Computed values

ScCsS₂ [No. 194] was studied in r2SCAN+D3(BJ)-ATM (remark: without LO-TO splitting), where its top optical phonon equals 368 cm⁻¹.
Within r2SCAN, SnAgZnBaGe [No. 44] (remark: doubtful: the cell is unstable against strain in DFT) is found to have a shear modulus (Hill average) of 25.86 GPa, a Young's modulus (Hill average) of 67.20 GPa, a Poisson's ratio (Hill average) of 0.300, a longitudinal speed of sound in a polycrystal of 3.635 km/s, a transverse speed of sound in a polycrystal of 1.944 km/s and an elastic Debye temperature of 223.0 K.
Pb₃CdS₃Se [No. 160] was studied in HSE06, where its computed band gap equals 1.07 eV.
Within PBEsol, Sc5FePo6 [P-31m] (remark: not the ground state; without LO-TO splitting) is found to have a top optical phonon of 219 cm⁻¹.
Al₃N₂P [No. 119] (on the lattice of Ga3N2P) was studied in HSE06, where its computed band gap equals 0.70 eV.
Within r2SCAN+D3(BJ), 3R-molybdenum diselenide [No. 160] (-2.4% uniaxial strain along [0001]) is found to have a volume of 20.0 Å³ per atom.
calcium pyrovanadate [No. 12] was studied in HSE06, where its computed band gap equals 4.78 eV. Experiment gives Ca2V2O7 (P-1) a band gap of 2.67 eV (powder, UV-visible absorption edge).
Within r2SCAN, Na₃ClF₂ [No. 164] (remark: doubtful) is found to have a hole mass (harmonic mean over directions) of 1.181 m_e.
Within r2SCAN, WHf [No. 11] is found to have a density of 16.33 g/cm³, a mean distance to the nearest neighbour of 2.766 Å, a lattice constant a of 2.959 Å, a lattice constant b of 4.578 Å, a lattice constant c of 5.559 Å and a β of the conventional cell of 101.9 °.
In₄LaCa [No. 44] was studied in HISS, where its lowest optical phonon at the zone centre (negative if imaginary) equals 37.08 cm⁻¹.
Within LDA, MgZrFe4 [F-43m] is found to have a volume of 12.7 Å³ per atom.
Within r2SCAN, AuBSe2 [I-42d] is found to have a volume of 19.0 Å³ per atom.
ZnNa₄As₂ [No. 166] was studied in AK13, where its computed smallest direct gap equals 2.877 eV.
Within MS2, Ga₃ZnCa [No. 119] is found to have a density of states within about 0.2 eV of the Fermi level of 0.197 states/eV per atom.
PtBa₂O₄ [No. 65] was studied in PBEsol, where its elastic Debye temperature equals 284.8 K.
Al₃CoTi₂ [No. 123] was studied in r2SCAN, where its volume equals 14.4 Å³ per atom.